First-principles data

Calculations on cubic spinel In5CuS8 with an optimally tuned hybrid with spin-orbit coupling yield a calculated VBM–CBM gap of 1.32 eV. When In5CuS8 (alloy, Fd-3m) is measured, the band gap is 1.3 eV (optical absorption). With DFT (r2SCAN), we obtain for Co3FeZr2 [No. 166] a calculated VBM–CBM gap of 0.00 eV. With hybrid DFT (HSE06), we obtain for PbAg2GeS4 [No. 40] a calculated VBM–CBM gap of 2.31 eV. Experiment gives PbAg2GeS4 (Ama2) a band gap of 1.68 eV (orthorhombic). Calculations on Bi2O2Se [No. 139] with DFT (r2SCAN) yield a calculated VBM–CBM gap of 0.83 eV. With hybrid DFT (HSE06), we obtain for BaSb2O6 [P-31m] a calculated VBM–CBM gap of 4.88 eV. With hybrid DFT (HSE06), we obtain for Ba2GeTe4 [No. 40] a calculated VBM–CBM gap of 1.48 eV. Calculations on NiAs-type CrSb with DFT (r2SCAN) yield a calculated VBM–CBM gap of 0.00 eV. In experiments on CrSb (P63/mmc), the band gap is 0 eV (a metal, no gap). Calculations on α-Li2O with r2SCANh yield a calculated VBM–CBM gap of 6.61 eV. Experimentally, Li2O (Fm-3m) has an optical gap of 6.6 eV (optical absorption).